{"formula": "monoclinic Ti6CN5", "sg": "C2/m", "case": "(001)-plane biaxial strain: -3%", "xc": "GFN1-xTB (tight binding)", "E_strained − E_unstrained [meV/atom]": 21.00, "average in-plane stress (tensile positive) [GPa]": -13.08}
{"formula": "tetragonal ordered Hf0.8Zr0.2N", "sg": "I4/mmm", "xc": "PET-MAD-S 1.6 (machine-learned potential)", "remark": "without LO-TO splitting", "ω_max(Γ) [cm^-1]": 510}
{"formula": "monoclinic ordered AlAs0.25Sb0.5P0.25", "sg": "Pm", "xc": "r2SCAN meta-GGA", "cell volume per atom [A^3/atom]": 25.4}
{"formula": "tetragonal Be12Ti", "sg": "I4/mmm", "xc": "DFT-LDA", "density of electronic states g(E) within roughly 0.4 eV on either side of the Fermi level [states/eV per atom]": 0.222}
{"formula": "Ni", "sg": "Fm-3m", "experimental value": "saturation moment per atom 0.62 μB (experimental value quoted from the CRC Handbook)", "xc": "r2SCAN meta-GGA", "magnetic moment per atom [Bohr magnetons per atom]": 0.68}
{"formula": "cubic GdPtSn3", "sg": "Pm-3m", "xc": "PBE+U", "cell volume per atom [A^3/atom]": 23.9}
{"formula": "trigonal ordered In0.25Ga0.75S", "sg": "P3m1", "xc": "PBE+D3(BJ)", "bulk elastic modulus [GPa]": 34}
{"formula": "rhombohedral Li8PbO6", "sg": "R-3", "case": "external pressure of 2.5 GPa", "xc": "HSE06@PBE", "computed direct band gap [eV]": 4.384}
{"formula": "tetragonal BaLaAlO4", "sg": "I4mm", "case": "lattice parameters set to SrLaAlO4 values", "xc": "r2SCAN meta-GGA", "lowest zone-center optical phonon frequency (negative if imaginary) [cm^-1]": 124.5}
{"formula": "Cd2NiGaO5", "sg": "Ima2", "xc": "PBE+U", "magnetic moment per atom [Bohr magnetons per atom]": 0.11}
{"formula": "LiFeBiNbO6", "sg": "Pm", "case": "on the lattice of LiScBiNbO6", "xc": "WC", "density of electronic states g(E) within roughly 0.2 eV on either side of the Fermi level [states/eV per atom]": 0.115, "spin polarization ratio near the Fermi energy [%]": -38.71, "maximum local spin moment [μB]": 3.945}
{"formula": "cubic CuPtNiGa", "sg": "F-43m", "xc": "MACE-MPA-0 (machine-learned potential)", "formation energy from the elements [eV atom⁻¹]": -0.36}